Computed values

Task: estimate the GFN1-xTB (tight binding) result for Nb8Au [I4/mmm] (remark: without LO-TO splitting).
Answer: ω_max(Γ) 199 cm-1

Task: estimate the HSE result for Cu2HgSnS2Te2 [Fmm2].
Answer: average volume per atom 25.9 Å³ per atom

Q: What does GGA-PBEsol give for Si2CGe [P3m1] (+1.6% isotropic strain within the (0001) plane)?
A: The strain energy is 4.256 meV atom⁻¹ and the average in-plane stress (tensile positive) is 3.000 GPa.

Task: estimate the SevenNet-0 (machine-learned potential) result for Pd3Pt3GeSi2 [P-6].
Answer: second-order elastic constant C44 21.94 GPa, Hill-averaged Poisson ratio 0.434, longitudinal sound speed in the polycrystalline material 4.006 km/s, vt (polycrystal) 1.368 km/s and θD from elastic constants 187.2 K

Task: estimate the optB86b-vdW result for BaLa2ZrO6 [R3].
Answer: average volume per atom 16.8 Å³ per atom

Task: estimate the HSE06+D3(BJ) result for Zn3Sb6SeS2 [Cm].
Answer: average volume per atom 26.4 Å³ per atom

Task: estimate the LAK result for K2TeCl4 [I4/mmm].
Answer: E_form -1.58 eV/atom

Task: estimate the HSE result for Fr2WOCl5 [I4mm] (at a pressure of 8 GPa).
Answer: theoretical band gap 0.00 eV

Q: What does GGA-PBEsol give for InGaAlSb3 [Cc]?
A: The vt (polycrystal) is 2.259 km/s, the θD from elastic constants is 239.3 K and the harmonic average of the effective mass of holes over crystal directions is 0.057 m₀.

Q: What does SCAN give for CaPt3B2 [P6/mmm]?
A: The density of states within about 0.2 eV of the Fermi energy is 0.249 states/eV per atom.

Task: estimate the GGA-PBEsol result for Mo2InC [P-6m2].
Answer: phonon-limited in-plane resistivity ρab at room temperature 25.92 micro-ohm cm, ρph(300 K) along c 58.94 micro-ohm cm, electron-phonon coupling constant λ 0.587 and conduction-electron mean free path at room temperature 3.815 nm

Task: estimate the r²SCAN result for Cd4SbAsCl2 [I-4].
Answer: frequency of the lowest Γ-point optical mode (negative values denote imaginary frequencies) 27.10 cm-1

Q: What does HSE give for MgTlO6I [P312] (at a pressure of 16 GPa)?
A: The theoretical band gap is 2.77 eV.

Q: What does r²SCAN give for Mg2HgZn2Se5 [R3m] (+1% uniaxial strain along [11-20])?
A: The average volume per atom is 25.5 Å³ per atom.

Q: What does GGA-PBEsol give for In5NP2As2 [R3m] (at a pressure of 4 GPa)?
A: The average volume per atom is 23.1 Å³ per atom.

Q: What does optB88-vdW give for Rh3Ir [Pm-3m] (+3% strain along [001], no Poisson relaxation)?
A: The density of states within about 0.2 eV of the Fermi energy is 1.431 states/eV per atom, the Fermi velocity averaged over the Fermi surface is 4.632 10⁵ m/s, the strain energy is 16.76 meV atom⁻¹ and the uniaxial stress (tension positive) is 12.20 GPa.

Q: What does r²SCANh+SOC give for Sr2LuBiO6 [Fm-3m]?
A: The average volume per atom is 14.8 Å³ per atom.

Q: What does r²SCAN give for Cd3ZnSe3Te [Pm] (-0.8% biaxial strain in the (010) plane)?
A: The frequency of the lowest Γ-point optical mode (negative values denote imaginary frequencies) is 34.36 cm-1.

Q: What does HSE give for WTi5N3 [P3m1] (lattice parameters set to WMo5N3 values)?
A: The theoretical band gap is 0.00 eV.

Task: estimate the PBEsol+U result for PbHgTeSe [Cm] (remark: doubtful).
Answer: effective mass of electrons 0.56 m₀

Experimentally, unstrained ZrN (NaCl type, Fm-3m) has a band gap of 0 eV (a metal, no gap).
Task: estimate the HSEsol result for rock-salt ZrN [Fm-3m] (-3% biaxial strain in the (111) plane).
Answer: theoretical band gap 0.00 eV

Q: What does optB88-vdW give for ordered Mg0.25Hg0.25Zn0.5Se [R3m] (remark: doubtful: it includes the strain energy of another functional's geometry)?
A: The E_form is -0.70 eV/atom.

Task: estimate the GGA-PBEsol result for K2BaMo2O8 [R-3m] (under uniaxial strain of -1% in the [1-100] direction) (remark: without LO-TO splitting).
Answer: ω_max(Γ) 907 cm-1

Task: estimate the r²SCAN result for Ti4Pt4PbSi3 [I-42m].
Answer: theoretical direct gap Eg,dir 1.097 eV

Task: estimate the r²SCAN result for Ti2Cr [Cmcm].
Answer: theoretical band gap 0.00 eV

Q: What does r²SCAN give for RbNiH [Cmcm]?
A: The calculated density is 3.706 g/cm3, the mean NN distance is 2.058 angstrom, the cell parameter a is 5.859 angstrom, the length of lattice vector b is 9.591 angstrom, the length of lattice vector c is 4.630 angstrom and the average distance from the Rb site to its 6 nearest neighbors is 3.140 angstrom.

Task: estimate the r²SCAN+D4 result for CsCuI2 [P4/nmm] (remark: without LO-TO splitting).
Answer: ω_max(Γ) 156 cm-1

Q: What does GGA-PBEsol give for trigonal BaSi2 [P-3m1] (shear strain of +1.8% between the [0001] and [1-100] directions)?
A: The frequency of the lowest Γ-point optical mode (negative values denote imaginary frequencies) is 138.4 cm-1, the electron-phonon coupling constant λ is 0.421 and the conduction-electron mean free path at room temperature is 7.818 nm.

Q: What does GGA-PBEsol give for Hf3BN2 [Immm]?
A: The E_form is -1.52 eV/atom.

Experiment gives MgTi2O5 (Cmcm) a formation enthalpy of -2509 kJ/mol (298 K, NIST-JANAF thermochemical tables).
Q: What does optB88-vdW give for karrooite (MgTi2O5) (remark: doubtful: it includes the strain energy of another functional's geometry)?
A: The E_form is -3.32 eV/atom.

Q: What does GGA-PBEsol give for KAu2P2 [I4/mmm] (remark: without LO-TO splitting)?
A: The ω_max(Γ) is 383 cm-1.

Task: estimate the EAM (force field) result for WPd2Ag [P4/mmm].
Answer: incompressibility 127 GPa